First-principles data

NaIn in Fd3̄m by PBE (remark: without LO-TO splitting) => highest zone-center phonon frequency 162 cm-1
vacancy-ordered double perovskite Cs₂SnI₆, +2% uniaxial strain along [001], other dimensions held by PBE+D3(BJ) (remark: without LO-TO splitting) => highest zone-center phonon frequency 149 cm-1
NiPtCu6 in Fm-3m by PET-OMat-S (machine-learned potential) (remark: without LO-TO splitting) => highest zone-center phonon frequency 259 cm-1
InS in R3m by PBE+D3(BJ) (remark: without LO-TO splitting) => highest zone-center phonon frequency 289 cm-1; vs experiment: InS (Pnnm): highest zone-centre phonon 317.6 cm⁻¹ (single crystal, 300 K, Raman scattering)
In2AlSb3 in I-4m2 by rev-vdW-DF2 (remark: without LO-TO splitting) => highest zone-center phonon frequency 295 cm-1
NiAs-type MoN, -4.5% uniaxial strain along [1-100] by PET-OMAD-S (machine-learned potential) (remark: without LO-TO splitting) => highest zone-center phonon frequency 652 cm-1
hcp Ni, +3% biaxial strain in the (0001) plane, other dimensions held by EAM (force field) (remark: without LO-TO splitting) => highest zone-center phonon frequency 303 cm-1
AlIn3P4 in P-43m, +2% uniaxial strain along [110], other dimensions held by PBEsol (remark: without LO-TO splitting) => highest zone-center phonon frequency 386 cm-1
Na₃AgO in Pm3̄m, -1.6% biaxial strain in the (001) plane by PBEsol (remark: without LO-TO splitting) => highest zone-center phonon frequency 381 cm-1
CoPt in Pm3̄m by PET-OMat-S (machine-learned potential) (remark: without LO-TO splitting) => highest zone-center phonon frequency 187 cm-1
KLiTe2 in P63/mmc, at 0.5 GPa by PET-OMAD-S (machine-learned potential) (remark: without LO-TO splitting) => highest zone-center phonon frequency 203 cm-1
As₃Sb in Pm by PBEsol (remark: without LO-TO splitting) => highest zone-center phonon frequency 215 cm-1